[PBE] lutetium [#194]: V/N = 29 Å³/atom; vs experimental value: volume 29.50 Å³/atom (diffraction)
[GFN1-xTB (tight binding)] Al₂AsInP₂ [#156]: elastic stiffness constant C44 = 25.62 GPa
[LDA] MoNiSi [F-43m]: electronic density of states near the Fermi level (within about 0.4 eV) = 1.423 states/eV per atom, max. atomic spin moment m_s = 0.000 Bohr magnetons
[PBE] B₄Mn₂W [#71], (010) face, 7.7 Å thick: computed band gap = 0.0 eV